DFT results

AlTiN (P31m)
functional: r2SCAN
density of states within about 0.2 eV of the Fermi level: 0.346 states/eV per atom

Ti2NbCo4Al5 (Pm)
functional: rVV10
density of states within about 0.4 eV of the Fermi level: 0.795 states/eV per atom

NbMoCN (P3m1)
functional: PBEsol
energy of formation: -0.56 eV per atom

MoNbSi4 (Cmmm)
functional: r2SCAN
volume: 14.0 Å³ per atom

chalcopyrite ZnSiAs2 (I-42d), -3% biaxial strain in the (001) plane, other dimensions held
functional: r2SCAN
calculated band gap: 1.35 eV
experiment: unstrained ZnSiAs2 (I-42d): band gap 1.7 eV

B2NAs (P-6m2)
functional: r2SCAN+rVV10
density: 3.401 g/cm³
mean distance to the nearest neighbour: 1.750 Å
lattice constant a: 3.030 Å
lattice constant c: 6.787 Å
mean distance from the As site to its 3 nearest neighbours: 1.750 Å

ZnCd2Te3 (I-4m2), under biaxial strain of -1% in the (001) plane
functional: MACE-MPA-0 (machine-learned potential)
energy relative to the unstrained cell: 0.821 meV/atom
mean in-plane stress, positive in tension: -0.387 GPa

ordered CsPbCl1.5Br1.5 (P-4m2)
functional: HSE06@PBE
calculated smallest direct gap: 2.221 eV
experiment: CsPbCl1.5Br1.5 (alloy, Pnma): band gap 2.72 eV